Calculated properties

PNi2GaO6 (R3)
functional: r2SCAN meta-GGA
electron effective mass m*: 0.41 m_e

Ni2La3O6 (I4/mmm), at 4 GPa
functional: r2SCAN meta-GGA
mean atomic volume: 13.4 Å3/atom
expt.: Ni2La3O6 (I4/mmm) at ambient pressure: volume = 13.83 Å³/atom (298 K, diffraction)

Ca2CN2H2 (P-3m1), at the lattice parameters of Sr2CN2H2
functional: r2SCAN meta-GGA
computed smallest direct gap: 3.939 eV

In3SrBa2Si3H3 (R3)
functional: MS2
computed smallest direct gap: 1.185 eV

PtNa2C6N6 (P-31m), +1.5% biaxial strain in (0001), no Poisson relaxation
functional: HSE06 hybrid DFT
computed energy band gap: 7.25 eV

Ga2InBAs4 (R3m)
functional: AM05
density of states N(E) averaged over approximately EF ± 0.2 eV: 0.033 states/eV per atom

Al4BaO7 (C2/c), ε_[001] = +2.4%, uniaxial
functional: DFT (PBEsol)
remark: doubtful
harmonic mean of the directional hole effective masses: 1.894 m_e

Fe2CoGe (F-43m), +2% biaxial strain in the (110) plane, other dimensions held
functional: MS-B86bl
net magnetization: 1.27 μ_B/atom
expt.: unstrained Fe2CoGe (F-43m): saturation moment per atom = 1.35 μB (polycrystal, 5 K, SQUID magnetometry at 5 T)

Ir2Pt5Ge3Si5 (R3m), on the lattice of Co2Pt5Ge3Si5
functional: DFT (PBEsol)
mean nearest-neighbor separation: 2.437 Å
mean radius of the first coordination shell around the iridium site: 2.472 Å

Ni3V (P63/mmc)
functional: HISS
computed energy band gap: 0.00 eV

C4H6N6O3 (C2/c)
functional: DFT-LDA
computed smallest direct gap: 2.180 eV

Al4CdY (F-43m)
functional: DFT-LDA
density of states N(E) averaged over approximately EF ± 0.2 eV: 0.718 states/eV per atom